crystal, space group, case, theory, remark, result, experiment
triclinic C₄₈H₂₀I₄, P-1, -, DFT-LDA, doubtful, directionally averaged hole effective mass (harmonic mean) 4.614 m0, -
SiSe2, C2/c, -, hybrid DFT (HSE06), -, atomic volume 26 Å³ per atom, SiSe2 (Ibam): volume = 28.25 Å³/atom (diffraction)
orthorhombic Ag₂OPd, Cmcm, -, DFT (r2SCAN), -, DOS within ~0.2 eV of EF 0.224 states/eV per atom, -
rhombohedral FeLa₂LiO₆, R-3, uniaxially strained by +0.75% along [0001], hybrid DFT (HSE06), not the ground state, calculated energy band gap 2.7 eV, -